First-principles data

PBEsol gives Ge1 Hf2 O8 Si1 (space group #82) (remark: doubtful) a hole eff. mass (directional harmonic avg.) of 1.401 m₀.
PBE gives Al1 Ga1 In1 N3 (space group #25) (1 + 1 superlattice) a hole eff. mass (directional harmonic avg.) of 0.481 m₀, a modulus of rigidity (Hill average) of 87.05 GPa and a Young's modulus (Voigt–Reuss–Hill average) of 220.9 GPa.
PBE predicts that Br1 Cl1 Pd1 (space group #9) (1 + 1 superlattice) (remark: doubtful) has a hole eff. mass (directional harmonic avg.) of 1.886 m₀.
PBEsol gives Hg1 S1 Se1 Zn1 (space group #156) (remark: doubtful: the gap is so narrow that the bands may be inverted) a hole eff. mass (directional harmonic avg.) of 0.085 m₀.
PBE gives LT-TiPtGe a hole eff. mass (directional harmonic avg.) of 0.652 m₀.
MS2 gives Sn2Ge2TeSSe2 (space group Pm) (3 + 3 superlattice) (remark: doubtful: the gap is so narrow that the bands may be inverted) a hole eff. mass (directional harmonic avg.) of 0.329 m₀.
r²SCAN predicts that Ag1 Cl2 Na1 (space group #123) (1 + 1 superlattice) has a hole eff. mass (directional harmonic avg.) of 0.710 m₀.
PBEsol predicts that Br1 I1 In2 (space group #38) (3 + 3 superlattice) has a hole eff. mass (directional harmonic avg.) of 0.225 m₀.
PBE gives tetragonal PbTiO3 a hole eff. mass (directional harmonic avg.) of 0.598 m₀.
LDA predicts that Al2 As1 In2 P2 Sb1 (space group #25) (1 + 1 superlattice) (remark: doubtful) has a hole eff. mass (directional harmonic avg.) of 0.363 m₀.
PBEsol predicts that cubic CsPbBr3 (space group Pm-3m) has a hole eff. mass (directional harmonic avg.) of 0.137 m₀. In experiments on CsPbBr3 (Pnma), the hole mass is 0.24 m_e (single crystal, angle-resolved photoelectron spectroscopy).
PBEsol+D3 predicts that Al3Ga3P4As2 (space group Cm) (1 + 1 superlattice) has a hole eff. mass (directional harmonic avg.) of 0.238 m₀.
r²SCAN predicts that As1 Os1 P1 (space group #10) (1 + 1 superlattice) has a hole eff. mass (directional harmonic avg.) of 0.316 m₀.
LDA gives SbAsFeGaO6 (space group R3) (1 + 1 superlattice) (remark: not the ground state; doubtful) a hole eff. mass (directional harmonic avg.) of 1.792 m₀.
RPBE+U gives Sc2O3 (space group P-3m1) a hole eff. mass (directional harmonic avg.) of 0.845 m₀.
vdW-DF-C09 gives Al1 As2 Ga1 (space group #26) a hole eff. mass (directional harmonic avg.) of 0.196 m₀.